Simulation summary

BiGa2N3 (Imm2)
functional: MACE-MPA-0+D3(BJ) (machine-learned potential)
volume: 13.8 Å³ per atom

Ru$_{2}$PtNi intermetallic (P3m1, no. 156)
functional: WC
volume: 13.3 Å³ per atom

MnCrGa$_{2}$ intermetallic (Fm$\bar{3}$m, no. 225)
functional: PBE
volume: 13.5 Å³ per atom

Sn5Ge11 (P3m1), at 2 GPa
functional: PET-MAD-S 1.6 (machine-learned potential)
volume: 25.9 Å³ per atom

hexagonal lithium iodide
functional: optB88-vdW
volume: 32.5 Å³ per atom
measured: LiI (Fm-3m): volume 27.00 Å³/atom (diffraction)

ordered In$_{0.5}$Ga$_{1.5}$O$_{3}$ (R3, no. 146), -0.75% uniaxial strain along [0001]
functional: PET-MAD-S 1.6+D3(BJ) (machine-learned potential)
volume: 10.2 Å³ per atom

Zn5Se2Te3 (R3m), +1% biaxial strain in the (10-10) plane
functional: PBE
volume: 27.5 Å³ per atom

cubic perovskite cesium thallium trichloride (Fm$\bar{3}$m, no. 225), +3% uniaxial strain along [111]
functional: SevenNet-0 (machine-learned potential)
volume: 36.4 Å³ per atom

TiAgPt$_{2}$ intermetallic (P4/mmm, no. 123)
functional: EAM (force field)
volume: 15.8 Å³ per atom

orthorhombic thallium(I) iodide
functional: optB88-vdW
volume: 39.7 Å³ per atom
measured: volume 38.86 Å³/atom (diffraction)

ordered PbZr$_{0.5}$Ti$_{0.5}$O$_{3}$ (P4/mmm, no. 123), at 7.5 GPa
functional: PBE
volume: 13.0 Å³ per atom

Pd4GeSi3 (P21)
functional: optB88-vdW
volume: 15.8 Å³ per atom

RbScTiO4 (I4mm)
functional: BLYP
volume: 16.1 Å³ per atom

InAl7N8 (P3m1), +1% biaxial strain in the (10-10) plane
functional: PBEsol
volume: 11.2 Å³ per atom

NaTlZn2F6 (Pmm2)
functional: SevenNet-0 (machine-learned potential)
volume: 14.2 Å³ per atom

yttrium scandium indium nitride YScInN$_{3}$ (Cmmm, no. 65)
functional: PET-OMAD-S (machine-learned potential)
volume: 12.8 Å³ per atom

Re$_{2}$YSiC (Cmcm, no. 63), -1.5% uniaxial strain along [100]
functional: PET-OMat-S (machine-learned potential)
volume: 15.6 Å³ per atom

trigonal selenium, -2.25% uniaxial strain along [11-20]
functional: MACE-MPA-0+D3(BJ) (machine-learned potential)
remark: doubtful: it relaxed to a cell whose proportions differ from the given one's by over 8%
volume: 28.5 Å³ per atom
measured: unstrained Se (P3121): volume 27.26 Å³/atom (diffraction)

RuAg$_{2}$Co$_{3}$ intermetallic (P3m1, no. 156)
functional: PBE
volume: 13.7 Å³ per atom

molybdenum tungsten sulfide MoW$_{2}$S$_{9}$ (Cmmm, no. 65), at 3 GPa
functional: MACE-MPA-0 (machine-learned potential)
volume: 25.3 Å³ per atom

Sb2Se3 (Pnma), +3% uniaxial strain along [010]
functional: PET-MAD-S 1.6+D3(BJ) (machine-learned potential)
volume: 28.1 Å³ per atom
measured: unstrained Sb2Se3 (Pnma): volume 26.92 Å³/atom (diffraction)

Cu2TlSe2 (I4/mmm)
functional: PBE
volume: 21.9 Å³ per atom

rock salt niobium monocarbide (Fm$\bar{3}$m, no. 225)
functional: PET-OMAD-S (machine-learned potential)
volume: 11.0 Å³ per atom
measured: volume 11.16 Å³/atom (diffraction)

ordered MnP$_{0.5}$As$_{0.5}$ (Pmc2$_{1}$, no. 26), -0.75% biaxial strain in the (001) plane
functional: PBE
volume: 13.0 Å³ per atom